Computed values

[GFN1-xTB (tight binding)] Co4GeSi3 (R3, rhombohedral), under biaxial strain of -0.75% in the (0001) plane: volume = 11.5 Å³/atom
[PET-MAD-S 1.6+D3(BJ) (machine-learned potential)] spinel magnesium gallate (Fd-3m, cubic), under biaxial strain of +4.5% in the (001) plane: volume = 10.6 Å³/atom
[DFT (PBEsol)] Ge3Si5 (P3m1), -0.5% biaxial strain in the (0001) plane: volume = 20.9 Å³/atom
[DFT-LDA] Cs2Zn3N2Te (P6/mmm): volume = 27.8 Å³/atom
[GFN1-xTB (tight binding)] W4SeS7 (R3m, rhombohedral), under biaxial strain of +1% in the (0001) plane: volume = 17.4 Å³/atom
[PET-OMAD-S+D3(BJ) (machine-learned potential)] K3BiO3 (P213): volume = 19.0 Å³/atom
[DFT (PBEsol)] VAlO3 (R32): volume = 9.2 Å³/atom
[PET-MAD-S 1.6 (machine-learned potential)] GeSi3 (Fmm2, orthorhombic): volume = 21.9 Å³/atom
[DFT-LDA] chromium diantimonide (Pnnm, orthorhombic): volume = 21.1 Å³/atom [lab value: volume 22.59 Å³/atom (diffraction)]
[DFT (PBEsol)] SnGe2Si3N8 (C2, monoclinic), under biaxial strain of -2% in the (001) plane: volume = 10.7 Å³/atom
[PET-MAD-S 1.6 (machine-learned potential)] AgAu2 (I4/mmm, tetragonal): volume = 17.7 Å³/atom
[MACE-MPA-0 (machine-learned potential)] Cd2AsCl (P3m1, trigonal), ε_[0001] = -2%, uniaxial (remark: doubtful: it relaxed to a cell whose proportions differ from the given one's by over 8%): volume = 31.5 Å³/atom